DFT results

Calculations on As5SbSe4Te5 in Cm with DFT-LDA (remark: doubtful: the gap is so narrow that the bands may be crossed or inverted) yield a calculated bandgap of 0.03 eV.
Calculations on ordered Hf0.5Ti0.5Cl4 in P2 (under uniaxial strain of +3% in the [001] direction) with HSE yield a calculated bandgap of 3.62 eV.
With GGA-PBE, we obtain for TiYAl2O6 in Imm2 a calculated bandgap of 0.36 eV.
With GGA-PBEsol, we obtain for ordered CdS0.5Se0.5 in Cm a calculated bandgap of 0.70 eV.
With GGA-PBEsol, we obtain for Ca2TiPbO6 in P4/mmm a calculated bandgap of 0.36 eV.
Calculations on CuSnO2 in P4mm with PBEsol+D3(BJ) yield a calculated bandgap of 0.00 eV.
Calculations on Ba2HfO4 in I4/mmm with HSE06@PBE yield a calculated bandgap of 4.97 eV.
Calculations on ordered InAs0.25Sb0.75 in P-4m2 (under 3 GPa) with PBE+D3(BJ) yield a calculated bandgap of 0.00 eV.
Calculations on cubic cobalt monogermanide with GGA-PBEsol yield a calculated bandgap of 0.00 eV. Experimentally, it has a band gap of 0 eV (metallic, no gap).
With PBE0@PBE, we obtain for ordered In0.5Ga0.5N in Cm (under uniaxial strain of -0.8% in the [100] direction) a calculated bandgap of 1.89 eV. Experimentally, In0.5Ga0.5N (alloy, wurtzite, P63mc) has a band gap of 1.75 eV (film, 295 K, optical absorption).
Calculations on Ta2W3Ge5Si5 in Cm (-3.6% strain along the [010] axis, no transverse cell relaxation) with GGA-PBEsol yield a calculated bandgap of 0.00 eV.
With HSE, we obtain for TlGaSeTe in P3m1 a calculated bandgap of 0.00 eV.
With HSE06@PBE, we obtain for spinel hafnium(IV) nitride a calculated bandgap of 2.06 eV. In the lab, Hf3N4 (cubic Th3P4 type, I-43d) shows a band gap of 1.8 eV (nearly direct; spectroscopy combined with theory, soft X-ray spectroscopy).
Calculations on L12 ScPt3 in Pm-3m with r²SCAN yield a calculated bandgap of 0.00 eV.
Calculations on Sn3Ge4SeTe6 in Cm (under biaxial strain of -1% in the (001) plane) with DFT-LDA yield a calculated bandgap of 0.24 eV.
With DFT-LDA, we obtain for Sb2Ga2PAs3 in R3m a calculated bandgap of 0.00 eV.